Computed values

crystal; space group; functional; result; observed
YbB6; Pm-3m; r2SCAN meta-GGA; cell parameter a 4.106 Å; a = 4.14 Å (cubic)
manganese tetraboride (MnB4); P21/c; revTPSS; "cell parameter a 5.386 Å; unit cell dimension b 5.343 Å; unit cell dimension c 5.421 Å; unit cell parameter beta 114.78 deg"; a = 5.896, b = 5.367, c = 5.503 Å (monoclinic, P2_1/c setting, powder XRD, on the paper's own axes)